{"compound": "Al4AsSb3", "space_group": "P3m1", "method": "DFT-LDA", "remark": "without LO-TO splitting", "ω_max(Γ) [cm^-1]": 358}
{"compound": "CaRbH2F", "space_group": "P4/mmm", "system": "+1.6% uniaxial strain along [100]", "method": "N12", "remark": "without LO-TO splitting", "ω_max(Γ) [cm^-1]": 1104}
{"compound": "Sn2BeMgAs4", "space_group": "I-4", "method": "r²SCAN", "remark": "without LO-TO splitting", "ω_max(Γ) [cm^-1]": 479}
{"compound": "Cu5Ge", "space_group": "Cmmm", "system": "on the lattice of Cu5Si", "method": "GGA-PBEsol", "remark": "without LO-TO splitting", "ω_max(Γ) [cm^-1]": 259}
{"compound": "Al2Se5", "space_group": "I4/m", "system": "+1% biaxial strain in the (001) plane", "method": "PBEsol+D3(BJ)-ATM", "remark": "without LO-TO splitting", "ω_max(Γ) [cm^-1]": 406}
{"compound": "BiTlS2", "space_group": "R3m", "method": "GGA-PBEsol", "remark": "without LO-TO splitting", "ω_max(Γ) [cm^-1]": 243}
{"compound": "ordered InSb0.6As0.4", "space_group": "C2", "method": "GGA-PBEsol", "remark": "without LO-TO splitting", "ω_max(Γ) [cm^-1]": 209}
{"compound": "ZrSn2S4Se2", "space_group": "P3m1", "method": "r2SCAN+D3(BJ)", "remark": "without LO-TO splitting", "ω_max(Γ) [cm^-1]": 349}
{"compound": "Rb4SSe", "space_group": "R-3m", "method": "GGA-PBEsol", "remark": "without LO-TO splitting", "ω_max(Γ) [cm^-1]": 162}
{"compound": "NiWTa2", "space_group": "P4/mmm", "method": "GGA-PBEsol", "remark": "without LO-TO splitting", "ω_max(Γ) [cm^-1]": 201}
{"compound": "WO3", "space_group": "P-421m", "method": "r²SCAN", "remark": "without LO-TO splitting", "ω_max(Γ) [cm^-1]": 1059}
{"compound": "Ni4AuPdRh2Ge4", "space_group": "I4mm", "system": "-0.8% biaxial strain in the (001) plane", "method": "PET-OMAD-S (machine-learned potential)", "remark": "without LO-TO splitting", "ω_max(Γ) [cm^-1]": 323}
{"compound": "PdRbO6Br", "space_group": "P312", "system": "on the lattice of CsPdO6Br", "method": "r²SCAN", "remark": "without LO-TO splitting", "ω_max(Γ) [cm^-1]": 662}
{"compound": "AlGaBP3", "space_group": "P3m1", "method": "GGA-PBEsol", "remark": "without LO-TO splitting", "ω_max(Γ) [cm^-1]": 705}
{"compound": "ordered Mg0.5Cd0.5SiP2", "space_group": "I-4", "system": "+2.4% biaxial strain in the (001) plane", "method": "PET-MAD-S 1.6 (machine-learned potential)", "remark": "without LO-TO splitting", "ω_max(Γ) [cm^-1]": 460}
{"compound": "full-Heusler AlCo2Mn", "system": "+0.8% biaxial strain in the (001) plane", "method": "GGA-PBEsol", "remark": "without LO-TO splitting", "ω_max(Γ) [cm^-1]": 358}
{"compound": "Sc2O3", "space_group": "Pbcn", "system": "on the lattice of In2O3", "method": "r²SCAN", "remark": "without LO-TO splitting", "ω_max(Γ) [cm^-1]": 576, "experimental value": "unstrained Sc2O3 (Ia-3): highest zone-centre phonon 669 cm⁻¹ (powder, Raman)"}
{"compound": "Li3NbO4", "space_group": "I-42m", "method": "HSE", "remark": "without LO-TO splitting", "ω_max(Γ) [cm^-1]": 837}
{"compound": "InSiTe3", "space_group": "P-31m", "method": "DFT-LDA", "remark": "without LO-TO splitting", "ω_max(Γ) [cm^-1]": 490}
{"compound": "GeInSbSe", "space_group": "P3m1", "system": "on the lattice of GeGaSbSe", "method": "DFT-LDA", "remark": "doubtful: it relaxed to a cell whose proportions differ from the given one's by over 8%; without LO-TO splitting", "ω_max(Γ) [cm^-1]": 269}
{"compound": "Al2InP2Sb", "space_group": "Imm2", "method": "GGA-PBEsol", "remark": "without LO-TO splitting", "ω_max(Γ) [cm^-1]": 424}
{"compound": "GaBiF6", "space_group": "R-3", "method": "HSE", "remark": "without LO-TO splitting", "ω_max(Γ) [cm^-1]": 604}
{"compound": "Nb2Hf", "space_group": "Cmmm", "method": "PET-MAD-S 1.6 (machine-learned potential)", "remark": "without LO-TO splitting", "ω_max(Γ) [cm^-1]": 184}
{"compound": "TiSeTe", "space_group": "P63mc", "method": "r2SCAN+rVV10", "remark": "without LO-TO splitting", "ω_max(Γ) [cm^-1]": 306}
{"compound": "ordered Mg0.5Cd0.5Te", "space_group": "I-42d", "method": "GGA-PBEsol", "remark": "without LO-TO splitting", "ω_max(Γ) [cm^-1]": 256}
{"compound": "ZrTa2Al4", "space_group": "I4/mmm", "method": "SevenNet-0 (machine-learned potential)", "remark": "without LO-TO splitting", "ω_max(Γ) [cm^-1]": 357}
{"compound": "BiLiF6", "space_group": "P312", "method": "PET-MAD-S 1.6 (machine-learned potential)", "remark": "without LO-TO splitting", "ω_max(Γ) [cm^-1]": 545}
{"compound": "Ru2MoZr3Si3", "space_group": "Amm2", "method": "GGA-PBEsol", "remark": "without LO-TO splitting", "ω_max(Γ) [cm^-1]": 411}
{"compound": "Mo7Ti", "space_group": "P4/mmm", "method": "PET-OMat-S (machine-learned potential)", "remark": "without LO-TO splitting", "ω_max(Γ) [cm^-1]": 285}
{"compound": "Ba3STe2", "space_group": "P-3m1", "method": "PET-OMat-S (machine-learned potential)", "remark": "without LO-TO splitting", "ω_max(Γ) [cm^-1]": 178}
{"compound": "Zr2P2S", "space_group": "I4/mmm", "method": "PET-MAD-S 1.6 (machine-learned potential)", "remark": "without LO-TO splitting", "ω_max(Γ) [cm^-1]": 414}
{"compound": "TaB2F8", "space_group": "C2/m", "method": "rVV10", "remark": "without LO-TO splitting", "ω_max(Γ) [cm^-1]": 1213}